Simulation summary

Calculations on orthorhombic K2Li4BiAs [Pmm2, orthorhombic] with HSE06 yield a mass per unit volume of 3.092 g/cm³, a mean nearest-neighbor separation of 2.812 Å, a length of lattice vector a of 4.639 Å, a unit cell dimension b of 6.914 Å, a unit-cell parameter c of 6.529 Å and an average distance from As to its 6 nearest neighbors of 2.646 Å. Calculations on orthorhombic ordered CaSe0.25Te0.75 [Cmmm, orthorhombic] (-1.5% uniaxial strain parallel to [010]) with LDA yield a theoretical band-gap energy of 1.35 eV. Calculations on BaSnSb2O8 [P-3m1] with r2SCAN yield a lowest optical-branch frequency at the BZ center (negative for an imaginary mode) of -99.08 cm^-1, a one-third of the trace of the high-frequency dielectric tensor of 3.313 and a zero-frequency electronic refractive index (directional average) of 1.820. With r2SCAN, we obtain for Ir3Si2 [P-3m1] a N(E) within ~0.2 eV of EF of 0.191 states/eV per atom, an isotropically averaged Drude plasma energy of 6.538 eV, an intraband plasma frequency ωp (E ∥ ab) of 6.808 eV, an ωp ∥ c of 5.962 eV, a (ρλ)_avg over directions of 12.89 10⁻¹⁶ Ω m² and a basal-plane ρλ of 11.96 10⁻¹⁶ Ω m². With r2SCAN+D3(BJ), we obtain for Zr2PtS4Se2 [P3m1] an average volume per atom of 22.3 Å³/atom. Calculations on orthorhombic ordered Rb0.5Li0.5Br [Immm, orthorhombic] (-1.5% uniaxial strain parallel to [100]) with HSE06 yield a theoretical band-gap energy of 5.46 eV. Calculations on Sn2Si3C3 [Pm] (+0.5% biaxial strain in the (100) plane) with PET-MAD-S 1.6 (machine-learned potential) yield an average volume per atom of 15.9 Å³/atom. With r2SCAN, we obtain for tetragonal Mg2ScPb [P4/mmm, tetragonal] a N(E) within ~0.2 eV of EF of 0.374 states/eV per atom and an average vF of 6.431 10⁵ m/s. With HISS, we obtain for Y2AlN3 [Immm] a theoretical Eg^dir of 2.906 eV. Calculations on cubic FrCdI3 [Pm-3m, cubic] with PBEsol yield a N(E) within ~0.4 eV of EF of 0.576 states/eV per atom, a Voigt–Reuss–Hill shear modulus of 10.65 GPa, a Young's modulus (Voigt–Reuss–Hill average) of 27.69 GPa, a single-crystal elastic constant C11 of 41.44 GPa, a single-crystal elastic constant C12 of 13.99 GPa and a single-crystal elastic constant C44 of 8.98 GPa. Calculations on trigonal ZrTi4HfN6 [P3m1, trigonal] with optPBE-vdW yield a heat of formation of -1.84 eV atom⁻¹. Calculations on tetragonal Au4BC [P4/mmm, tetragonal] with r2SCAN yield an average volume per atom of 15.1 Å³/atom. Calculations on orthorhombic NbSi [Cmcm, orthorhombic] with rMS-RPBEl yield a theoretical band-gap energy of 0.00 eV. With r2SCAN, we obtain for tetragonal HfAu5Al [P4/mmm, tetragonal] a heat of formation of -0.32 eV atom⁻¹. Calculations on orthorhombic InAl3AsBi3 [Amm2, orthorhombic] with PBEsol+SOC yield a theoretical band-gap energy of 0.00 eV. Calculations on HfTaW2Si2 [Fmm2] with r2SCAN (remark: without LO-TO splitting) yield a highest optical phonon frequency at Γ of 457 cm^-1. With LDA, we obtain for RuNiGe2 [Fm-3m] (remark: doubtful: it includes the strain energy of another functional's geometry) a heat of formation of -0.06 eV atom⁻¹. With r2SCAN, we obtain for monoclinic Ba2AgAuO4 [C2/m, monoclinic] (+3.38% shear deformation between [100] and [001]) a lowest optical-branch frequency at the BZ center (negative for an imaginary mode) of 41.79 cm^-1. Calculations on monoclinic monocalcium aluminate (CaAl2O4) [P2_1/m, monoclinic] (+0.8% equibiaxial strain in (001)) with PBEsol (remark: without LO-TO splitting) yield a highest optical phonon frequency at Γ of 711 cm^-1. With HSE06+D3, we obtain for orthorhombic monochlorosilane (SiH3Cl) [Cmc2_1, orthorhombic] (at 4 GPa) a lowest optical-branch frequency at the BZ center (negative for an imaginary mode) of 72.75 cm^-1. As measured, MgLa2SnO6 (P21/c) has a highest zone-centre phonon of 668.6 cm⁻¹ (powder, Raman). With HISS, we obtain for rhombohedral MgLa2SnO6 [R-3, rhombohedral] (remark: without LO-TO splitting) a highest optical phonon frequency at Γ of 723 cm^-1. With PBEsol, we obtain for Li2MgCdAs2 [P-4m2] a theoretical Eg^dir of 0.749 eV. With PBEsol, we obtain for tetragonal CaPb2SnTe4 [P4/mmm, tetragonal] (-2.4% equibiaxial strain in (001)) an average volume per atom of 31.1 Å³/atom. Calculations on tetragonal NbW2Ir3 [P4/mmm, tetragonal] with r2SCAN (remark: doubtful) yield an ωp ∥ c of 5.853 eV and a ρ0 × λ (∥ c) of 12.19 10⁻¹⁶ Ω m². Calculations on rhombohedral ordered MgSe0.8Te0.2 [R3m, rhombohedral] with PBEsol yield an average volume per atom of 27.5 Å³/atom. With PBEsol+SOC, we obtain for tetragonal Er2SbO2 [I4/mmm, tetragonal] a net magnetization of 1.09 μ_B/atom. With LDA, we obtain for hexagonal MgZr4InC2 [P-6m2, hexagonal] an average volume per atom of 17.9 Å³/atom. With PBEsol, we obtain for BeZn3S4 [I-42m] a longitudinal wave velocity of the polycrystalline aggregate of 5.953 km/s, a transverse elastic wave velocity in the polycrystal of 3.227 km/s and a Debye temperature (elastic) of 410.8 K. With HSE06, we obtain for trigonal Ga2Al2N3P [P3m1, trigonal] a single-crystal elastic constant C33 of 314.5 GPa, a single-crystal elastic constant C44 of 77.81 GPa, a Poisson's ratio νH in the Hill approximation of 0.261, a Vickers hardness HV from an empirical formula of 13.50 GPa, a longitudinal wave velocity of the polycrystalline aggregate of 7.987 km/s and a transverse elastic wave velocity in the polycrystal of 4.541 km/s. With PBEsol, we obtain for CdTl2SiSe4 [I-42m] (remark: doubtful) a one-third of the trace of the high-frequency dielectric tensor of 9.692 and a zero-frequency electronic refractive index (directional average) of 3.113. With PBEsol, we obtain for triclinic VTaGe4 [P-1, triclinic] a N(E) within ~0.4 eV of EF of 0.381 states/eV per atom. With r2SCAN, we obtain for Mg4CdSe5 [R3m] an average electron effective mass of 0.20 m0.